crystal, symmetry, system, method, remark, intrinsic resistivity at 300 K [micro-ohm cm], lab value
Lu4SnN2S, "P-6m2, hexagonal", -, DFT-PBEsol, -, 20.8, -
Lu3N2, "P-3m1, trigonal", cell parameters taken from Sc3N2, DFT (r2SCAN), -, 16.5, -
BaMgAu2, "R-3m, rhombohedral", -, DFT-PBEsol, -, 16.6, -
HfTaW2Mo4, P4/mmm, -, DFT (r2SCAN), -, 5.3, -
BaZn2GeAl, I4mm, on the lattice of BaZn2GeSi, DFT-PBEsol, -, 24.0, -
TiMo2Nb3C3, R3, -, DFT-PBEsol, -, 34.9, -
CaCu2Zn2, "I4/mmm, tetragonal", -, DFT-PBEsol, -, 9.1, -
ordered Nb0.5Ta0.5Mo2, "Cmm2, orthorhombic", -, DFT-PBEsol, -, 5.7, -
Sr2CaZn3, "P4/mmm, tetragonal", -, DFT (r2SCAN), -, 26.3, -
LaCuGa, "Imm2, orthorhombic", -, DFT-PBEsol, -, 64.5, -
Y3Ir2Pd, "P4/mmm, tetragonal", -, DFT (r2SCAN), -, 11.3, -
YNi2B2C (yttrium nickel borocarbide), "I4/mmm, tetragonal", "biaxially strained by +2.4% in the (100) plane, cell otherwise fixed", DFT (r2SCAN), -, 45.5, "unstrained YNi2B2C (I4/mmm): resistivity 50 μΩ cm (polycrystal, 300 K, four-probe)"
Nb5Ta2, R-3m, -, DFT-PBEsol, -, 19.3, -
MgZrIrRh, "F-43m, cubic", -, DFT-PBEsol, -, 10.5, -
Pd4CuIn3, "P4/mmm, tetragonal", -, DFT-PBEsol, -, 9.1, -
RhCu3, "P-6m2, hexagonal", -, DFT (r2SCAN), -, 8.4, -
kotulskite (palladium monotelluride), -, (10-10) in-plane biaxial strain of +2.4%, DFT-PBEsol, -, 25.2, "unstrained PdTe (NiAs-type hexagonal, P63/mmc): resistivity 61.7 μΩ cm (single crystal, 300 K, four-probe resistivity)"
ZrCu4Al, "F-43m, cubic", -, DFT (r2SCAN), -, 35.9, -
HfZrCTe, "P6_3mc, hexagonal", -, DFT (r2SCAN), -, 16.9, -
PtNiSi, "P3m1, trigonal", -, DFT-PBEsol, -, 11.3, "PtNiSi (P-62m): resistivity 273 μΩ cm (polycrystal, 300 K, four-probe)"
MoAlSi, "Fdd2, orthorhombic", cell parameters taken from TaAlSi, DFT (r2SCAN), -, 45.6, -
ScCuSn, "P6_3mc, hexagonal", -, DFT-PBEsol, doubtful, 19.0, -
Hf4AuC2P, P-6m2, -, DFT-PBEsol, -, 33.3, -
Ag7Pt, "Fm-3m, cubic", cell parameters taken from Rh7Pt, DFT (r2SCAN), -, 1.3, -